Computed values

Q: What does HSE06@PBE give for a sheet of brucite-type H₂ZnO₂ (2-layer slab)?
A: The theoretical energy gap is 4.22 eV.

Q: What does HSE06@PBE give for a sheet of trigonal WSSe (P3̄m1, no. 164) (3-layer slab)?
A: The theoretical energy gap is 1.25 eV.
In experiments on WSSe (P3m1), the optical gap is 1.84 eV (film, 1 layer, photoluminescence band centre).

Task: estimate the DFT-PBEsol result for a (110) film of indium antimonide InSb (with a thickness of about 12 Å).
Answer: theoretical energy gap 0.48 eV

Task: estimate the DFT-PBEsol result for wurtzite MgTe(112̄0) (P6₃mc, no. 186) (t_film = 13.7 Å).
Answer: theoretical energy gap 2.59 eV
When bulk MgTe (β, wurtzite, P63mc) is measured, the band gap is 3.49 eV (direct).